DFT results

Task: estimate the revPBE result for WC-type molybdenum phosphide.
Answer: volume 14.7 Å3/atom
In experiments on it, the volume is 14.35 Å³/atom (diffraction).

Q: What does GGA-PBE give for ilmenite nickel titanate (R-3) (uniaxially strained by +2.4% along [1-100])?
A: The volume is 10.3 Å3/atom.
Experiment gives unstrained NiTiO3 (R-3) a volume of 10.11 Å³/atom (diffraction).